{"formula": "Pb3Ti2SnO9", "sg": "Pm", "case": "-1.6% uniaxial strain along [010]", "xc": "PBE", "atomic volume [Å³ per atom]": 14.6}
{"formula": "Ba2BiSbZn", "sg": "Ima2", "xc": "PET-OMat-S (machine-learned potential)", "atomic volume [Å³ per atom]": 37.9}
{"formula": "willemite-II N4Si3", "xc": "PET-MAD-S 1.6+D3(BJ) (machine-learned potential)", "atomic volume [Å³ per atom]": 9.5, "experiment": "N4Si3 (P63/m): volume = 10.40 Å³/atom (295 K, diffraction)"}
{"formula": "ZnSiO3", "sg": "Cm", "case": "+1% uniaxial strain along [001]", "xc": "PBEsol", "atomic volume [Å³ per atom]": 9.9, "experiment": "unstrained ZnSiO3 (C2/c): volume = 11.05 Å³/atom (diffraction)"}
{"formula": "Ta2NbVO10", "sg": "Pm", "case": "at 1.5 GPa", "xc": "MACE-MPA-0 (machine-learned potential)", "atomic volume [Å³ per atom]": 13.8}
{"formula": "demicheleite-(Cl) (BiClS)", "case": "1.5 GPa", "xc": "r2SCAN+D3(BJ)", "atomic volume [Å³ per atom]": 24.5, "experiment": "BiClS (Pnma) at ambient pressure: volume = 25.33 Å³/atom (diffraction)"}
{"formula": "CuO2Tl", "sg": "P4/mmm", "case": "12 GPa", "xc": "PET-MAD-S 1.6 (machine-learned potential)", "atomic volume [Å³ per atom]": 11.6}
{"formula": "Ca2O6PtTi", "sg": "C2/m", "case": "+1% biaxial strain parallel to (010)", "xc": "MACE-MPA-0+D3(BJ) (machine-learned potential)", "atomic volume [Å³ per atom]": 11.5}
{"formula": "Al2As3Ga", "sg": "Imm2", "xc": "LDA", "atomic volume [Å³ per atom]": 22.4}
{"formula": "24R-CSi", "case": "-0.5% biaxial strain parallel to (0001)", "xc": "PET-OMat-S (machine-learned potential)", "atomic volume [Å³ per atom]": 10.4, "experiment": "unstrained CSi (24-layer polytype, R3m): volume = 10.37 Å³/atom (diffraction)"}
{"formula": "Al6CoCu4Ir", "sg": "P2/m", "xc": "PBEsol", "atomic volume [Å³ per atom]": 13.5}
{"formula": "Mo2TaTi", "sg": "Imm2", "xc": "EAM (force field)", "atomic volume [Å³ per atom]": 16.6}